Calculated properties

ordered ReVS3.5Te0.5 (space group #156) by PBE+D3(BJ) -> net moment 0.10 μB per atom
PdCrO2 (space group R-3m) by LDA (remark: not the ground state) -> net moment 0.68 μB per atom
CaMn2SnO6 (space group Amm2) by PBE+U -> net moment 0.72 μB per atom
intermetallic Fe2CoNi (space group #99), under uniaxial strain of +4.5% in the [110] direction, other dimensions fixed by PBEsol -> net moment 1.95 μB per atom
ordered Ba0.5Sr0.5MnO3 (space group #187), +2.4% [1-100] uniaxial strain by LDA+U (remark: not the ground state) -> net moment 0.60 μB per atom
Cr3Mn3Zn2C2 (chromium manganese zinc carbide) (space group #115) by PBE -> net moment 1.10 μB per atom
CdCl2-type NiI2 (space group R-3m) by LDA (remark: not the ground state) -> net moment 0.38 μB per atom
FePt2Li (space group P4/mmm), on the lattice of FePt2Ni by PBE -> net moment 0.91 μB per atom
CdMnTe2 (space group P4/mmm) by PBE (remark: not the ground state) -> net moment 1.21 μB per atom
NiFeSb (nickel iron antimonide) (space group #216) by PBEsol (remark: not the ground state) -> net moment 1.13 μB per atom [experiment: saturation moment per atom 0.787 μB (C1_b half-Heusler)]
vanadium(IV) sulfide (VS2), 2D sheet, in-plane uniaxial ε = +3%, ⊥ shortest lattice translation, other dimensions kept constant by LDA -> net moment 0.23 μB per atom
intermetallic VPb2 (space group #180) by optB86b-vdW -> net moment 0.38 μB per atom
Ba3Cr2SnO9 (barium chromium tin oxide) (space group #186) by r2SCAN -> net moment 0.27 μB per atom
Co2Pt2PdNi (space group C2/m) by LDA -> net moment 0.94 μB per atom
Pt1 Se2 Te2 Ti1 (space group #164), external pressure of 1 GPa by WC -> net moment 0.05 μB per atom
CoBi2O6 (cobalt bismuth oxide) (space group #1) by r2SCAN -> net moment 0.17 μB per atom
lanthanum chromium triantimonide (LaCrSb3) (space group #57) by r2SCAN -> net moment 0.55 μB per atom [experiment: saturation moment per atom 0.324 μB (single crystal, SQUID magnetization)]
intermetallic CoNi2Cu (space group #10), -2.4% equibiaxial strain in (010) by PBE -> net moment 0.66 μB per atom
intermetallic RuCoNi2 (space group #216), cell parameters taken from MnCoNi2 by AM05 -> net moment 0.79 μB per atom
intermetallic FeCoNi2 (space group #166), -1.5% equibiaxial strain in (0001) by LDA (VWN) -> net moment 1.26 μB per atom
PbNi3Hf4O12 (lead nickel hafnium oxide) (space group #6) by r2SCAN -> net moment 0.10 μB per atom
VOCl, sheet, +2% biaxial strain in its plane by WC -> net moment 0.67 μB per atom
ZrTiFe2H2 (space group Amm2) by PBE -> net moment 0.09 μB per atom
ordered Ba0.5Ca0.5RuO3 (space group #44) by PBE -> net moment 0.39 μB per atom